## TiCu (Pmma, No. 51)
PBE results
volume: 14.4 Å³/atom
experiment: TiCu (P4/mmm): volume 14.08 Å³/atom (diffraction)

## Ba3SrNb2O9 (P-3m1, No. 164)
PBE0@PBE results
calculated band gap: 5.61 eV

## thallium monoselenide (TlSe) (P63/mmc, No. 194), starting prototype: NiAs
HSE06 results
calculated band gap: 0.00 eV
experiment: TlSe (tetragonal, I4/mcm): band gap 0.73 eV (single crystal, indirect, optical absorption)

## LiCuS (F-43m)
PBEsol+D3(BJ) results
elastic constant C44: 52.79 GPa

## Ba2TiVO6 (P4/mmm, No. 123), uniaxially strained by +3% along [001], zero transverse strain
r2SCAN results
net moment: 0.10 μB/atom

## BaSrZr2O6 (R3m)
PBEsol results
remark: doubtful
mean electron mass: 0.58 m_e

## ZrWSi4 (F222, No. 22)
MACE-MPA-0 (machine-learned potential) results
shear modulus (Hill average): 107.4 GPa
Young's modulus (Hill average): 267.5 GPa
Poisson's ratio (Hill average): 0.246
longitudinal speed of sound in a polycrystal: 6.659 km/s
transverse speed of sound in a polycrystal: 3.866 km/s
elastic Debye temperature: 518.7 K

## calcium chloride (CaCl2) (Fm-3m, No. 225), [110], [001] shear strain component = +2.25%
PBEsol results
energy relative to the unstrained cell: 0.263 meV/atom
shear stress: 0.153 GPa

## GaAlAsSb (P3m1, No. 156), +2% equibiaxial strain in (0001)
PBEsol results
lowest optical phonon at the zone centre (negative if imaginary): 47.58 cm⁻¹

## LiHgNiF6 (P-31c)
r2SCAN results
net moment: 0.00 μB/atom

## Al3As2Sb (P3m1, No. 156), [11-20], [1-100] shear strain component = +3%
GW (G0W0 from LDA) results
calculated smallest direct gap: 1.013 eV

## SnGe (P3m1), on the lattice of InSn
rSCAN results
remark: doubtful
density of states within about 0.2 eV of the Fermi level: 0.484 states/eV per atom
mean Fermi velocity: 8.784 10⁵ m/s

## Ag3Al (I4/mmm, No. 139)
PBEsol results
density: 8.978 g/cm³
mean distance to the nearest neighbour: 2.812 Å
lattice constant a: 3.976 Å
lattice constant c: 8.202 Å
mean distance from the Ag site to its 12 nearest neighbours: 2.841 Å
experiment: Ag3Al (Mn type (cP20), P4332): density 8.7 g/cm³

## Mg2STe (Cm, No. 8)
PET-OMat-S (machine-learned potential) results
energy of formation: -1.10 eV/atom

## TiSnS4 (P-3m1, No. 164), +1.6% (0001) biaxial strain, out-of-plane dimension fixed
LDA results
remark: without LO-TO splitting
top optical phonon: 363 cm-1

## indium monosulfide (InS), nanosheet
PBEsol results
mean in-plane Young's modulus of the sheet: 57.44 N/m